DFT results

AM05 run on Ga₃BN₃P (P3m1), neutral Ga-site vacancy (site 1 of 3), 32-atom cell, from the pure elements (remark: doubtful: it includes the strain energy of another functional's geometry) finished: formation energy = 5.9 eV
HSE12 run on FeTeO₃F (P2₁/c), neutral Cu in an interstitial position, 48-atom cell (remark: not the ground state) finished: calculated widest gap near the Fermi level = 1.481 eV, calculated gap between filled and empty levels = 1.338 eV, net spin moment of the cell = 39 μB, largest spin moment on one atom = 4.245 μB
PBEsol+DMFT run on Ca₂SrFeO₆ (I4/m) finished: largest lasting moment of a d shell in the paramagnet = 2.812 μB, largest instantaneous moment of a d shell = 3.088 μB
r2SCAN run on Rb₂VCl₄Br₂ (I4/mmm), Ba replacing Rb, 1 in 8 (remark: doubtful: the cells may be in different spin or electronic states, so their differences needn't come from the stated change) finished: change in volume per atom = -0.621 %
r2SCAN run on Ta₂NbAl₂ (P4/mbm) finished: volume = 17 Å³ per atom
GW (G0W0 from r2SCAN) run on CrPO₄F (C2/c), N replacing O (site 1 of 2), 1 in 16 (remark: doubtful) finished: calculated widest gap near the Fermi level = 1.073 eV
PBEsol run on YbPb (P4/mmm) finished: formation energy = -0.5 eV per atom; vs experiment: formation enthalpy -0.6737 eV/atom (300 K, direct synthesis calorimetry)
HSE06 run on Ta₃W₄Mo₂ (P3̄m1), (0001) facet, 16.5 Å film finished: density of states within about 0.2 eV of the Fermi level = 0.552 states/eV per atom
r2SCAN run on Cu5AuSn2 (Amm2) finished: formation energy = 0.0 eV per atom
r2SCAN+D3(BJ)-ATM run on Sc2Zn2O5 (P-3m1) finished: hole mass (harmonic mean over directions) = 1.321 m_e
HISS run on Ba₂Pt₆GaGe (R3̄m), neutral Pt-site vacancy, 30-atom cell finished: density of states within about 0.4 eV of the Fermi level = 0.289 states/eV per atom
PBEsol run on CaGa₂Al (Pnma) finished: bulk modulus = 57 GPa